[DFT (r2SCAN)] scheelite WSrO4 (space group I4_1/a, no. 88): r2SCAN band gap without spin-orbit coupling = 4.97 eV
[DFT (r2SCAN)] SnPdTe3 (space group C2/m, no. 12): r2SCAN band gap without spin-orbit coupling = 0.43 eV
[DFT (r2SCAN)] AlGaCaS4 (space group Cmcm, no. 63): r2SCAN band gap without spin-orbit coupling = 2.06 eV
[DFT (r2SCAN)] Zr2K5F13 (space group C2/m, no. 12): r2SCAN band gap without spin-orbit coupling = 7.09 eV
[DFT (r2SCAN)] Ba2P7Br (space group P2_1/m, no. 11): r2SCAN band gap without spin-orbit coupling = 1.73 eV
[DFT (r2SCAN)] PdIn10S10 (space group Pbam): r2SCAN band gap without spin-orbit coupling = 0.13 eV
[DFT (r2SCAN)] YKS2 (space group R-3m, no. 166): r2SCAN band gap without spin-orbit coupling = 2.71 eV [measured: YKS2 (R-3m): band gap = 4.01 eV (doped, band edge in photoluminescence excitation)]
[DFT (r2SCAN)] C2H2BrN3 (space group Pbca, no. 61): r2SCAN band gap without spin-orbit coupling = 4.94 eV
[DFT (r2SCAN)] ThCaP2 (space group R-3m, no. 166): r2SCAN band gap without spin-orbit coupling = 0.69 eV
[DFT (r2SCAN)] BiN3O9 (space group P2_1/c, no. 14): r2SCAN band gap without spin-orbit coupling = 3.86 eV
[DFT (r2SCAN)] SnInRbBr6 (space group P312, no. 149): r2SCAN band gap without spin-orbit coupling = 2.25 eV
[DFT (r2SCAN)] BaZnF4 (space group Cmc21): r2SCAN band gap without spin-orbit coupling = 5.44 eV
[DFT (r2SCAN)] C14H13NO2 (space group P-1): r2SCAN band gap without spin-orbit coupling = 2.37 eV
[DFT (r2SCAN)] PaCsBr6 (space group R-3m, no. 166): r2SCAN band gap without spin-orbit coupling = 2.18 eV
[DFT (r2SCAN)] WZn3N4 (space group I-42m, no. 121): r2SCAN band gap without spin-orbit coupling = 2.48 eV [measured: WZn3N4 (Pmn21): band gap = 4.0 eV (powder, diffuse reflectance)]
[DFT (r2SCAN)] AgLaSrS3 (space group Pnma, no. 62): r2SCAN band gap without spin-orbit coupling = 2.03 eV
[DFT (r2SCAN)] C11H9N3O2 (space group P2_1, no. 4): r2SCAN band gap without spin-orbit coupling = 1.70 eV
[DFT (r2SCAN)] PaF5 (space group I4/m, no. 87): r2SCAN band gap without spin-orbit coupling = 4.68 eV
[DFT (r2SCAN)] Rh3InLi4O8 (space group R-3m, no. 166): r2SCAN band gap without spin-orbit coupling = 1.78 eV
[DFT (r2SCAN)] LaAuTe2 (space group Pbcm): r2SCAN band gap without spin-orbit coupling = 0.97 eV
[DFT (r2SCAN)] MgAu2S4O16 (space group Fdd2, no. 43): r2SCAN band gap without spin-orbit coupling = 2.29 eV
[DFT (r2SCAN)] Ca6N3HCl2 (space group P-3m1): r2SCAN band gap without spin-orbit coupling = 2.62 eV
[DFT (r2SCAN)] PbCa5S6 (space group C2/m, no. 12): r2SCAN band gap without spin-orbit coupling = 2.83 eV
[DFT (r2SCAN)] Pb2TeSe (space group R-3m, no. 166): r2SCAN band gap without spin-orbit coupling = 0.83 eV [measured: PbSe0.5Te0.5 (alloy, Fm-3m): band gap = 0.3 eV (300 K, optical gap)]
[DFT (r2SCAN)] BeYCsSe3 (space group Cmcm, no. 63): r2SCAN band gap without spin-orbit coupling = 2.51 eV
[DFT (r2SCAN)] KYTe2O6 (space group Pnma, no. 62): r2SCAN band gap without spin-orbit coupling = 3.45 eV
[DFT (r2SCAN)] NbRb2Se2S (space group C2/m, no. 12): r2SCAN band gap without spin-orbit coupling = 1.11 eV
[DFT (r2SCAN)] SnPtSe4 (space group P2/m, no. 10): r2SCAN band gap without spin-orbit coupling = 0.55 eV
[DFT (r2SCAN)] Sr2ZnSi2O7 (space group P-421m): r2SCAN band gap without spin-orbit coupling = 4.59 eV
[DFT (r2SCAN)] Ca7SiN6 (space group Pbcn, no. 60): r2SCAN band gap without spin-orbit coupling = 2.35 eV
[DFT (r2SCAN)] Hf2SrF10 (space group C2/c, no. 15): r2SCAN band gap without spin-orbit coupling = 7.46 eV
[DFT (r2SCAN)] La2AtBr5 (space group Pm): r2SCAN band gap without spin-orbit coupling = 3.04 eV